We ran r²SCAN on InScYN3(11-20) (space group P3m1) (6.7 Å film) and found that its ionization potential (IP) is 3.88 eV.
When Nb (Im-3m) is measured, the vacancy formation energy is 2.65 eV (by positron annihilation). We ran ADP (force field) on a neutral Nb vacancy in Nb (32-atom cell, from the pure elements) and found that its defect formation enthalpy ΔH_f is 2.62 eV.